| formula | symmetry | system | lab value | theory | remark | result |
|---|---|---|---|---|---|---|
| Ca$_2$ZrSnN$_4$ | P2/m, monoclinic | - | - | HSE06 | - | theoretical bandgap energy 2.16 eV |
| CsAuSe$_3$ | C2/c, monoclinic | - | - | r2SCAN+rVV10 | - | theoretical minimum direct band gap 1.498 eV |
| MnAl$_6$ | Cmcm, orthorhombic | Pd$_\text{Mn}$, on 1 of 6 sublattice sites | - | MGGAC | - | average DOS within approximately ±0.4 eV of the Fermi level 0.256 states/eV per atom |
| BaPtAuBiSb (010) surface | P2$_1$/m, monoclinic | slab thickness = 4.8 Å | - | r²SCAN | - | surface energy γ 0.54 J/m² |
| HfN | P63/mmc | - | HfN (Fm-3m): volume = 11.53 Å³/atom (diffraction) | PBEsol | - | volume 11.4 Å³ per atom |
| triiron boride (Fe$_3$B) | Pnma, orthorhombic | (010)-oriented surface, slab thickness = 6.5 Å | - | HSE06 | - | theoretical bandgap energy 0.00 eV |
| Ru$_6$Pt | R$\bar{3}$m, rhombohedral | - | - | SCAN+rVV10 | - | average DOS within approximately ±0.2 eV of the Fermi level 1.047 states/eV per atom |
| Mg$_{15}$Sc | P$\bar{6}$m2, hexagonal | - | - | SCAN+rVV10 | - | average DOS within approximately ±0.4 eV of the Fermi level 0.471 states/eV per atom |
| Co$_4$Ni$_3$Ag | P2/m, monoclinic | neutral v$_\text{Ni}$ (next to 8 Co and 4 Ni), 32-atom host supercell, chemical potentials taken from the elemental phases | - | optPBE-vdW | doubtful: it includes the strain energy of another functional's geometry | energy of formation 1.72 eV |
| HfPd$_6$Zn$_5$ | Cmmm, orthorhombic | neutral v$_\text{Pd}$ (next to 2 Hf, 4 Pd and 6 Zn), cell size N$_{atoms}$ = 36 | - | r²SCAN | - | mean radial displacement of the defect's first coordination shell (positive outward) -0.041 Å; maximum host-atom displacement Δr$_{max}$ 0.135 Å |
| SrPd$_2$Al | P6$_3$/mmc, hexagonal | - | - | PET-OMAD-S (machine-learned potential) | - | volume 21.3 Å³ per atom |
| TaNb$_{14}$Sn | P4/mmm, tetragonal | neutral v$_\text{Nb}$ (site 4 of 5), cell size N$_{atoms}$ = 32 | - | r²SCAN | - | average DOS within approximately ±0.4 eV of the Fermi level 1.021 states/eV per atom |
| Bi2InSbTe6 | - | (010) film, about 10 Å thick (on the ordered crystal's own axes) | - | r²SCAN | - | work function Φ 4.26 eV |
| copper metasilicate (CuSiO$_3$) | Pmma, orthorhombic | - | CuSiO3 (dehydrated dioptase, R-3): band gap = 3.52 eV (powder, 300 K, UV-VIS reflectance) | HSE06+D3(BJ) | not the ground state; doubtful | theoretical largest energy gap near the Fermi level 3.823 eV |
| rutile magnesium fluoride | - | at a (001) biaxial strain of -1% | unstrained MgF2 (tetragonal, P42/mnm): a = 4.623, c = 3.052 Å (298 K) | PBEsol | - | unit-cell parameter a 4.579 Å; c-axis length 3.075 Å |
| Hf$_4$Ti$_3$C$_3$N$_4$ | R3m, rhombohedral | Mn$_\text{Ti}$ (site 2 of 3), Mn doping level: 11.1% | - | PBEsol+DMFT | - | largest lasting magnetic moment of any d shell in the paramagnetic regime 4.329 μ_B; maximum equal-time d-shell moment 4.398 μ_B |
| Al$_2$Cu | - | (010) slab, thickness ≈ 8 Å, indexed as {110} in the underlying cubic cell | - | MS-B86bl | - | work function Φ 4.17 eV |
| In$_2$Ga$_2$Al$_2$N$_3$AsP$_2$ | P1, triclinic | - | - | HSE06 | doubtful: it includes the strain energy of another functional's geometry | ΔH$_{mix}$ relative to Ga$_4$Al$_2$N$_3$AsP$_2$ (R3) and In$_4$Al$_2$N$_3$AsP$_2$ (R3) -57.56 meV atom⁻¹ |
| Pt$_3$Ni (110) surface | Pmmm, orthorhombic | slab thickness = 6.6 Å | - | HSE12 | - | average DOS within approximately ±0.2 eV of the Fermi level 0.272 states/eV per atom; electron spin polarization in an energy window around E$_F$ -33.75 %; maximum local spin moment 1.645 μ_B |
| CsCaI3 | R-3c | neutral I vacancy, 30-atom cell | - | HSE06 | - | maximum host-atom displacement Δr$_{max}$ 0.669 Å |
| FeCo$_3$Pt (010) surface | P2$_1$/m, monoclinic | slab thickness = 3.6 Å | - | PBEsol+SOC | doubtful: it includes the strain energy of another functional's geometry | surface energy γ 2.62 J/m² |
| tin monosulfide (SnS) | I4/m, tetragonal | (100)-oriented surface, slab thickness = 16.6 Å | bulk SnS (alpha-SnS, orthorhombic Pnma): band gap = 1.05 eV | r²SCAN | - | theoretical bandgap energy 1.46 eV |
| YInGa$_2$Al$_2$N$_6$ | C2, monoclinic | - | - | SevenNet-l3i5+D3(BJ) (machine-learned potential) | - | B$_0$ 161 GPa |
| ZrS2 | - | Se substituting for S in a sheet, 2.08% Se | - | PBEsol | - | ionization potential 6.35 eV |
| D024 TiPd$_3$ | P6$_3$/mmc, hexagonal | Sn$_\text{Ti}$ (site 2 of 2), on 1 of 12 sublattice sites | - | PET-MAD-S 1.6 (machine-learned potential) | - | energy of substitution 0.58 eV |
| InAl$_2$Sb$_3$ | Pm, monoclinic | neutral v$_\text{In}$ (site 1 of 2), cell size N$_{atoms}$ = 24 | - | PBEsol | - | theoretical largest energy gap near the Fermi level 0.588 eV; theoretical electronic gap between occupied and empty levels 0.000 eV |
| BaAg2 | P6/mmm | (11-20) surface, 9.6 Å film | - | HSE06 | doubtful | average DOS within approximately ±0.2 eV of the Fermi level 0.420 states/eV per atom |
| Mo$_3$Cr$_2$N$_5$ | P$\bar{6}$m2, hexagonal | neutral v$_\text{N}$ (next to 6 Cr), cell size N$_{atoms}$ = 40 | - | r²SCAN | - | average DOS within approximately ±0.4 eV of the Fermi level 0.587 states/eV per atom |
| Ca$_3$EuBi$_2$Sb$_4$ | Cm, monoclinic | - | - | PBEsol | - | net magnetic moment μ 0.67 μ_B/atom |
| Pb7Se4Te3 | Cm | - | - | HSE06 | - | theoretical largest energy gap near the Fermi level 0.794 eV; theoretical electronic gap between occupied and empty levels 0.794 eV |
| strontium yttrium tantalate (Sr$_2$YTaO$_6$) | P2$_1$/c, monoclinic | - | - | HSE06 | - | min. internuclear distance 1.990 Å |
| Ti3Co2Ga3 | P-62m | (10-10) surface, 22.8 Å film | - | r²SCAN | - | average DOS within approximately ±0.2 eV of the Fermi level 0.604 states/eV per atom |